DFT results

| Formula | Space group | System | Theory | Remark | Result | measured |
|---|---|---|---|---|---|---|
| AlInN6Sc4 | Pm | - | r²SCAN+D3(BJ)-ATM | doubtful | me* 0.42 m0 | - |
| alpha-OSn | - | nanosheet, 2 ML | r²SCAN+rVV10 | - | cleavage energy Ecl 0.52 J m-2 | - |
| (11-20) Ag surface | R-3m | 7.1 Å thick | LDA | - | D(E) averaged from about 0.2 eV below to about 0.2 eV above EF 0.273 states/eV per atom | - |
| As2MnNb | - | thin film exposing the (10-10) face, ≈9 Å thick, As → P substitution at the outermost As sites | PBE | - | average nearest-neighbour interatomic distance 2.482 Å; out-of-plane distance between the outermost atoms 8.075 Å; minimum distance d_min from a substitution site to any atom in the rest of the slab 2.431 Å | - |
| TiAsTe | Immm | - | PET-OMAD-S (machine-learned potential) | - | volume 19.7 Å³/atom | volume 20.00 Å³/atom (153 K, diffraction) |
| (11-20) ordered In0.5Al0.5P0.5Sb0.5 surface | R3m | 10.7 Å thick | PBEsol+D3(BJ) | - | ionization potential 4.94 eV | - |
| ordered Ge0.75Si0.25 | Cm | neutral v_Ge (site 6 of 9), 36-atom simulation cell | r²SCAN | doubtful | net magnetic moment of the simulation cell (spin only) 0.250 μB; largest on-site spin moment 0.034 μB | - |
| CrMoN2 | P63/mmc | - | PBE | doubtful | volume 9.1 Å³/atom | - |
| OZr3 | R-3c | neutral v_O, 32-atom simulation cell | PBE | - | D(E) averaged from about 0.4 eV below to about 0.4 eV above EF 0.672 states/eV per atom | - |
| (10-10) C3Ta2Zr surface | P-3m1 | 8.3 Å thick | r²SCAN | - | D(E) averaged from about 0.2 eV below to about 0.2 eV above EF 0.284 states/eV per atom | - |
| CoNiRu | P3m1 | - | PBEsol | - | D(E) averaged from about 0.2 eV below to about 0.2 eV above EF 1.436 states/eV per atom; ⟨vF⟩ 2.987 10⁵ m/s; spin polarisation in the vicinity of the Fermi level -19.95 %; Voigt–Reuss–Hill shear modulus 125.0 GPa; VRH-averaged elastic modulus E 322.4 GPa; elastic stiffness constant C11 469.3 GPa | - |
| Td-Te2W | - | - | PBE+D3(BJ) | - | unit-cell parameter a 3.481 Å; lattice parameter b 6.259 Å; lattice parameter c 13.51 Å; density ρ 9.903 g/cm^3; average nearest-neighbour interatomic distance 2.740 Å; average interlayer spacing 6.757 Å | a = 3.496, b = 6.282, c = 14.073 Å (orthorhombic Td, earlier experimental lattice parameter, on the paper's own axes), density 9.43 g/cm³ (orthorhombic, 298 K) |
| (11-20) MgN2Sn surface | R3m | 5.1 Å thick | HSE06 | - | calculated VBM–CBM gap 1.06 eV | bulk MgN2Sn (alloy, Fm-3m): band gap 2.3 eV |
| ordered Mg0.5Cd0.5Se | P3m1 | - | HSE06@PBE | - | calculated minimum vertical band gap 2.114 eV | - |
| (001) BiIn surface | P4/nmm | 19.5 Å thick | PW91 | - | work function 4.33 eV | - |
| ordered Sn0.25Ge0.75O | - | nanosheet | BLYP | doubtful | conduction band minimum below the vacuum level 2.60 eV | - |